Calculated properties

r2SCAN predicts that La3BiSe3 (space group C2/m, no. 12) (remark: without LO-TO splitting) has a highest Γ-point phonon frequency of 207 cm^-1.
r2SCAN predicts that chromium hexafluoride (space group R-3, no. 148) (at a pressure of 4 GPa) has a computed minimum vertical band gap of 2.111 eV.
PET-OMat-S (machine-learned potential) predicts that HfTaNbC3 (space group P4mm) has a formation energy from the elements of -0.73 eV per atom.
PBEsol gives B2Al3N3P2 (space group R3m, no. 160) a ΘD (elastic) of 619.0 K.
SevenNet-0 (machine-learned potential) predicts that GeSi11C2 (space group R3m, no. 160) (under uniaxial strain of -1.6% in the [0001] direction) has a minimum optical phonon frequency ω_min at the Γ point (imaginary modes negative) of 52.76 cm^-1.
HSE06 predicts that FeGa2Se4 (space group I-42m, no. 121) has a largest single-site spin moment (m_max) of 3.573 μ_B.
r2SCAN predicts that zinc-blende AlAs (space group F-43m) (-0.5% biaxial strain in the (111) plane) has a mean atomic volume of 22.7 Å³/atom. When unstrained AlAs (F-43m) is measured, the volume is 22.67 Å³/atom (diffraction).
PET-MAD-S 1.6 (machine-learned potential) gives Fr2NaInF6 (space group Fm-3m, no. 225) a minimum optical phonon frequency ω_min at the Γ point (imaginary modes negative) of -29.60 cm^-1.
rVV10 predicts that GeBi2Te4 (space group R-3m, no. 166) (under uniaxial strain of -0.75% in the [1-100] direction) has a mean atomic volume of 33.8 Å³/atom. Measurements on unstrained GeBi2Te4 (R-3m) find a volume of 29.61 Å³/atom (diffraction).
OFR2 predicts that CoNiZn2 (space group P4/mmm) has a DOS within ~0.2 eV of EF of 0.590 states/eV per atom and an average Fermi velocity of 3.162 10⁵ m/s.
HSE06 gives MgY2Rh2 (space group Immm, no. 71) (at a pressure of 1.5 GPa) a computed band gap of 0.00 eV.
PBEsol gives CrFe4Pd (space group F-43m, no. 216) (remark: doubtful) a formation energy from the elements of 0.05 eV per atom.